Calculated properties

PdAuSnSb in P3m1 by PBEsol → enthalpy of formation -0.33 eV/atom
BaSi2 in R-3m by PET-OMAD-S (machine-learned potential) → enthalpy of formation -0.29 eV/atom; vs expt.: BaSi2 (Pnma): formation enthalpy = -140 kJ/mol (powder, Knudsen effusion vapour pressures)